Simulation summary

formula	symmetry	case	experimental value	method	result
double perovskite ReCa3O6	-	-	-	r2SCAN	formation energy -2.75 eV per atom
NiZr2Ge2 (10-1)	No. 12	non-spin-polarized	-	LDA	surface energy 2.16 J/m²
Bi3LuPr2	No. 164	-	-	r2SCAN+rVV10	shear modulus 35 GPa; Young's modulus 87 GPa
α-PbO2-type SnO2	Pbcn	interstitial F	-	the study of a defect (r2SCAN, against HSE06's band edges)	defect's formation energy in mid-gap, under the growth that favours it 3.08 eV; interstitial's formation energy in mid-gap, from its element 0.64 eV
YBaLiTe3	No. 63	-	-	r2SCAN+rVV10	formation energy -1.75 eV per atom
stannite-type InZn2CuS4 (110)	-	-	-	r2SCAN	surface energy 0.54 J/m²
Al5Sr (20-21)	No. 191	-	-	r2SCAN+rVV10	surface energy 0.95 J/m²
BiTeSe4 (11-1)	No. 10	-	-	r2SCAN+D3	work function 5.11 eV
Mg5Te4Se	No. 156	-	-	the study of doping limits (r2SCAN+rVV10, against HSE06's band edges)	n-type doping limit below the conduction-band bottom -0.26 eV
GaAgTe2	No. 122	temperature: 300, doping: 20	-	scattering in proportion to the density of states in r2SCAN with spin-orbit coupling	Seebeck coefficient with 10²⁰ holes per cm³ at 300 K, with scattering in proportion to the density of states 38 μV/K
Ga2SrB2O7	No. 63	-	-	HSE06 (on a learned potential's structures, which DFT didn't relax again where its forces were small, with any size correction from that potential's own relaxations, and in HSE06's lattice)	migration barrier for interstitial H in all three directions, by HSE06 0.458 eV
IrPtCa2O6	No. 12	-	-	r2SCAN	mass that the first step gives off as O2 1.4 %
Pd7MnAs2 (114)	No. 139	-	-	r2SCAN	work function 4.87 eV
Bi2TeO6 (131)	No. 64	-	-	r2SCAN	surface energy 0.91 J/m²
YCu4Ge2	P42/mnm	(211) surface	-	RPBE	adsorption energy of H by RPBE -0.21 eV; adsorption energy of OH by RPBE -0.86 eV; adsorption energy of H less that of OH by RPBE 0.65 eV
SnZrTe4	No. 36	-	-	vdW-DF3-opt2	formation energy -0.54 eV per atom
CdSiN2	No. 33	-	-	r2SCANh	net magnetic moment 0.00 μB per atom
InY3O6	No. 206	neutral O vacancy (VO)	-	HSE06	change of the net moment by a vacancy 0.00 μB
Bi4Te5Se	No. 12	-	-	r2SCAN+rVV10	net magnetic moment 0.00 μB per atom
Ag6GeO8Se	No. 141	-	-	HSE06	calculated least direct gap 0.72 eV; calculated band gap with spin-orbit coupling 0.72 eV
SnMn3	No. 221	-	SnMn3 (hexagonal kagome, antiferromagnetic, P63/mmc): bulk modulus = 64.5 GPa (single crystal, 300 K, resonant ultrasound spectroscopy)	r2SCAN	bulk modulus 78 GPa
PtZrSi (112)	No. 62	-	-	r2SCAN	work function 4.31 eV
HgMgTe2	No. 122	-	-	DD-RSH-CAM with spin-orbit coupling	calculated band gap 1.73 eV
GaZnAsS	No. 31	-	-	r2SCAN	volume 21.2 Å³ per atom